Within DFT-PBEsol, the (100) surface plane of ZrTiSi2 (space group Pmn21) (3.7 Å thick film) is found to have an E_vac − E_F of 4.08 eV.
A (101) slab of copper monoxide (t ≈ 10 Å, outermost O atoms replaced with Se) was studied in DFT-PBE, where its E_vac − E_F equals 4.96 eV.
Within DFT-r2SCAN, the (010) surface plane of AuCuSn2 (space group Imm2) (10.7 Å thick film) is found to have an E_vac − E_F of 4.57 eV.
Within DFT-PBE, a (110) slab of PtNiGeSi (~7 Å thick ({110} of the parent tetragonal lattice), outermost Ge replaced by V) is found to have an E_vac − E_F of 4.72 eV.
Within DFT (LDA), a sheet of C (space group R-3m) (1 layer) (remark: doubtful) is found to have an E_vac − E_F of 4.49 eV. In experiments on C (monolayer graphene, P63/mmc), the work function is 4.62 eV (monolayer, photoemission low kinetic energy cutoff).
The (11-20) surface plane of AlV (space group P-6m2) (4.1 Å thick film) was studied in DFT-PBEsol, where its E_vac − E_F equals 4.11 eV.
Within DFT-r2SCAN, the (110) surface plane of WMoN (space group Imma) (4.5 Å thick film) is found to have an E_vac − E_F of 4.16 eV.
Within DFT (LDA), the (100) surface plane of PdNiSi2 (space group Pmn21) (10.2 Å thick film) is found to have an E_vac − E_F of 4.79 eV.
Within DFT (LDA), a freestanding sheet of NbWSn2S8 (space group Cm) (2 monolayers) (remark: doubtful) is found to have an E_vac − E_F of 5.91 eV.
The (010) surface plane of C54-titanium disilicide (8.2 Å thick film) was studied in DFT-PBE, where its E_vac − E_F equals 4.49 eV. When TiSi2 (Fddd) is measured, the work function is 4 eV.
A freestanding sheet of ZrTiSe4 was studied in DFT-PBE, where its E_vac − E_F equals 5.28 eV.
The (10-10) surface plane of PtCrSb2 (space group P-3m1) (7.1 Å thick film) was studied in DFT-PBE, where its E_vac − E_F equals 4.65 eV.
A (11-20) slab of ThHg2 (t ≈ 7 Å, outermost Hg atoms replaced with Cd) was studied in DFT-PBEsol, where its E_vac − E_F equals 3.98 eV.
The (010) surface plane of HfNbO4 (space group Pmmn) (5.4 Å thick film) was studied in DFT (LDA), where its E_vac − E_F equals 3.68 eV.
Within DFT-PBE, the (100) surface of PtCdPb (space group P4/nmm) (7.1 Å film) is found to have an E_vac − E_F of 4.00 eV.
A sheet of PdPtSTe (space group R3m) (4 layers) was studied in DFT (LDA) (remark: doubtful), where its E_vac − E_F equals 5.78 eV.
A freestanding sheet of Fe2PBr (space group P4mm) (2 monolayers) was studied in DFT (LDA) (remark: doubtful), where its E_vac − E_F equals 4.24 eV.
Within DFT-PBEsol, the (010) surface plane of Lu2AlGaB8 (space group Amm2) (4.6 Å thick film) is found to have an E_vac − E_F of 4.12 eV.
The (010) surface plane of NiCuAl2 (space group Cm) (8.7 Å thick film) was studied in DFT-r2SCAN, where its E_vac − E_F equals 4.41 eV.
Within DFT-PBE, the (010) surface of FeNiB2 (space group Amm2) (8.7 Å film) is found to have an E_vac − E_F of 4.63 eV.
Within DFT-r2SCAN, the (100) surface plane of W2MoSi6 (space group Fmmm) (4.5 Å thick film) is found to have an E_vac − E_F of 4.52 eV.
The (001) surface plane of Pt2Mo-type MoNi2 (space group Immm) (11.4 Å thick film) was studied in DFT-PBE, where its E_vac − E_F equals 5.12 eV.
Within DFT-r2SCAN, the (10-10) surface of LiAuSn2 (space group P-3m1) (15.0 Å film) (remark: doubtful) is found to have an E_vac − E_F of 3.94 eV.
Within DFT (LDA), a freestanding sheet of ScGe2SbSe5 (space group P3m1) (2 monolayers) (remark: doubtful) is found to have an E_vac − E_F of 6.45 eV.
Within WC, a (101) film of NiFe (about 8 Å thick, with Ru for the outermost Fe) is found to have an E_vac − E_F of 5.28 eV.
The (110) surface plane of TaV4 (space group C2/m) (4.1 Å thick film) was studied in DFT-PBE, where its E_vac − E_F equals 4.17 eV.
Within DFT-PBEsol, the (101) surface of MnSn2 (space group I4/mcm) (6.2 Å film) is found to have an E_vac − E_F of 4.30 eV.
The (100) surface of ZrGeTe (space group P4/nmm) (9.6 Å film) was studied in DFT-r2SCAN, where its E_vac − E_F equals 4.40 eV.
Within DFT (LDA), the (100) surface plane of AlBP2 (space group C2/m) (17.6 Å thick film) is found to have an E_vac − E_F of 5.51 eV.
Within DFT-r2SCAN, the (110) surface plane of Ti4AgCu (space group P4/mmm) (6.2 Å thick film) is found to have an E_vac − E_F of 3.99 eV.
A freestanding sheet of Mo3Se4 (space group R-3m) (2 monolayers) was studied in PBE+D3(BJ), where its E_vac − E_F equals 4.69 eV.
Within DFT-PBEsol, a freestanding sheet of BaHfSe6 (remark: doubtful) is found to have an E_vac − E_F of 5.71 eV.